| Formula | Symmetry | System | expt. | Functional | Remark | Result |
|---|---|---|---|---|---|---|
| MgZn4O5 | R3m | - | - | DFT (PBE) | - | mean electron mass 0.17 electron masses |
| AlAsO4 | I-4 | - | AlAsO4 (P3121): volume 13.63 Å³/atom (293 K, diffraction) | DFT (PBEsol) | - | volume 17 Å³ per atom |
| PtNi2Al3 | Fmm2 | -2.4% uniaxial strain along [100] | - | CHGNet 0.3.0 (machine-learned potential) | - | volume 14 Å³ per atom |
| MnPdPtNi | Pmmm | at 16 GPa | - | LAK | - | density of states at the Fermi level 0.429 states/eV per atom; mean Fermi velocity 5.164 10⁵ m/s; spin polarisation near the Fermi level -18.14 %; largest spin moment on one atom 3.889 μB |
| PbBaAsI | Pmm2 | - | - | TPSS | doubtful: the gap is so narrow that the bands may be inverted | mean electron mass 0.64 electron masses |
| Cu₂CdMgO₄ | Pm | - | - | DFT (PBE) | - | mean distance from the Cu site to its 4 nearest neighbours 1.992 Å |
| InSc₄BAs₆ | P3m1 | - | - | r2SCAN+rVV10 | - | volume 24 Å³ per atom |
| Ga₄CdMgO₈ | F4̄3m | uniaxial strain ε = -2% along [110] | - | DFT (PBEsol) | - | volume 11 Å³ per atom |